DFT results

The Ga_{W} defect in WMoSe4 in P-6m2 (1 in 4) was studied in rVV10 (remark: doubtful), where its total magnetization of the cell equals 0.199 Bohr magnetons and its largest local magnetic moment (spin contribution) equals 0.029 Bohr magnetons.
Within DFT-r2SCAN, Co3Ru3Ni2Cu6 in Amm2 (remark: doubtful: it relaxed to a cell whose proportions differ from the given one's by over 8%) is found to have an average volume per atom of 12 Å3/atom.
Within HSE06+D3(BJ), Zr5P2Se4 in C2/m is found to have a density of states within about 0.4 eV of the Fermi energy of 0.273 states/eV per atom.
Within TASK, the Va_{Al}^{0} defect (site 2 of 2) in InAl2N3 in R3 (24-atom cell) is found to have a total magnetization of the cell of 3 Bohr magnetons and a largest local magnetic moment (spin contribution) of 0.605 Bohr magnetons.
Within SevenNet-0+D3(BJ) (machine-learned potential), Bi substituting for Se in a sheet of Si2Se (1 in 16) is found to have an energy of substitution of 1.1 eV.
Within DFT-r2SCAN, Ca3EuBi2Sb4 in Cm is found to have a density of states within about 0.4 eV of the Fermi energy of 0.828 states/eV per atom, a DOS spin polarization near EF of 54.93 % and a largest local magnetic moment (spin contribution) of 6.470 Bohr magnetons.
Within PET-OMat-S (machine-learned potential), CsKIn3 in I4/mmm is found to have an average volume per atom of 41 Å3/atom.
Within HSEsol, the F_{O} defect (next to 2 Ru) in Ba2TaRuO6 in Cmmm (1 in 18) is found to have a density of states within about 0.4 eV of the Fermi energy of 0.006 states/eV per atom, a total magnetization of the cell of 2 Bohr magnetons and a largest local magnetic moment (spin contribution) of 0.927 Bohr magnetons.
TaNbGa in Fmm2 was studied in PBEsol+DMFT, where its maximum dynamically screened moment of a d shell in the paramagnetic state equals 0.158 Bohr magnetons, its max. instantaneous d moment equals 1.733 Bohr magnetons and its quasiparticle mass renormalisation equals 1.065.
Within DFT-PBEsol, the (100) surface of Sc3BiTe2 in I4/mmm (8.3 Å film) is found to have a work function Φ of 3.7 eV.
LiRuO3 in C2/m was studied in DFT-r2SCAN, where its average volume per atom equals 10 Å3/atom.
A (100) slab of SrPdCuAsSb in P4/nmm (9.0 Å film) was studied in DFT-HSE06, where its calculated bandgap equals 0.0 eV.
Ru substituting for Ga in β-GaSe in P63/mmc (1 in 16) was studied in HSE06+D3(BJ), where its calculated maximum gap around the Fermi energy equals 0.269 eV and its calculated E_gap (HOMO-LUMO) equals 0.000 eV. Experimentally, undoped GaSe (P63/mmc) has a band gap of 2.0 eV.
Al substituting for Si in Ni6SiS2 in I4mm (1 in 4) was studied in DFT-HSE06, where its density of states within about 0.4 eV of the Fermi energy equals 0.368 states/eV per atom.
The Va_{La}^{0} defect in La2CrIr3P4 in P-4m2 (30-atom cell) was studied in mBEEF (remark: not the ground state), where its density of states within about 0.4 eV of the Fermi energy equals 0.409 states/eV per atom, its DOS spin polarization near EF equals 3.84 % and its largest local magnetic moment (spin contribution) equals 3.194 Bohr magnetons.
Sb substituting for S (site 2 of 3) in CaPS3 in P21/c (1 in 24) was studied in DFT-HSE06, where its lattice constant a equals 6.628 Å, its lattice constant b equals 7.310 Å, its length of lattice vector c equals 11.34 Å, its avg. dopant–NN distance equals 2.476 Å and its per-atom volume change ΔV/V0 equals 2.169 %.
Within DFT-HSE06, Mg2Ni3B in R-3m is found to have a density of states within about 0.4 eV of the Fermi energy of 0.299 states/eV per atom.
Within DFT-PBEsol, the In_{Hf} defect in HfO2 in Pca21 (1 in 8) is found to have a total magnetization of the cell of 0.999 Bohr magnetons and a largest local magnetic moment (spin contribution) of 0.121 Bohr magnetons.
Within DFT-r2SCAN, a (11-20) slab of WMo2Ru3 in P-6m2 (4.1 Å film) is found to have a work function Φ of 4.0 eV.
Within SevenNet-0 (machine-learned potential), K2GeF6 in P-3m1 is found to have a formation energy per atom of -2.7 eV per atom. When K2GeF6 (P-3m1) is measured, the formation enthalpy is -2603 kJ/mol (at 298 K, by solution calorimetry).
Within DFT-r2SCAN, a (10-11)-oriented film of Rb2HfCl6 (about 12 Å thick ({111} on the underlying cubic axes), with Tl for the outermost Rb) is found to have a calculated bandgap of 4.5 eV.
Within DFT (LDA), a (110) slab of beta-cristobalite-type GeO2 in I-42d (9.0 Å film) is found to have a valence band maximum below the vacuum level of 8.4 eV.
Within DFT-HSE06, MoRh6Ga in P4/mmm is found to have a density of states within about 0.4 eV of the Fermi energy of 0.435 states/eV per atom, a Hill shear modulus of 149.8 GPa, an aggregate Young's modulus Y (VRH) of 380.7 GPa, a C11 of 497.7 GPa, a C12 of 121.0 GPa and a C13 of 202.8 GPa.
Within HSEsol, the Va_{S}^{0} defect (next to 1 Re and 2 Ta) in a sheet of TaMoReS6 (27-atom cell) is found to have a valence band maximum below the vacuum level of 6.0 eV.